| formula | symmetry | system | functional | computed band gap [eV] | observed |
|---|---|---|---|---|---|
| Si4C3Ge | P-43m | at 4 GPa | DFT-HSE06 | 0.00 | - |
| SrZn2PtGe | I4mm | on the lattice of SrMg2PtGe | DFT-r2SCAN | 0.00 | - |
| YCu5As | P4/mmm | - | LDA (VWN) | 0.00 | - |
| L10 NiFe | P4/mmm | +3.6% shear strain between [001] and [100] | HISS | 0.00 | - |
| Pb2AlTaO6 | Fm-3m | - | DFT-HSE06 | 3.78 | - |
| YIr3B2 | P6/mmm | - | DFT-HSE06 | 0.00 | - |
| Mg4P2O | I4/mmm | - | MS-PBEl | 1.87 | - |
| SrCaAg2 | Fm-3m | - | DFT-HSE06 | 0.00 | - |
| HgAl4As4Se | R3m | - | rSCAN | 1.49 | - |
| RbKBr2 | Fm-3m | - | DD-RSH-CAM | 7.05 | - |
| As | P-3m1 | - | optPBE-vdW | 0.00 | As (Cmce): band gap 0.29 eV (quoted from a scanning tunnelling study) |
| CdHgZn5S7 | R3m | - | HSEsol | 1.84 | - |
| MgHg4STe4 | I-4m2 | (001)-plane biaxial strain: +1.5% | DFT-PBEsol | 0.00 | - |
| Ca2ScTaO6 | P4/mmm | - | DFT-PBEsol | 2.80 | - |
| InGa3AsSb3 | Cm | - | HISS+SOC | 0.00 | - |
| Mg3VO4 | P2/c | (100)-plane biaxial strain: -3.6% | DFT-HSE06 | 3.74 | - |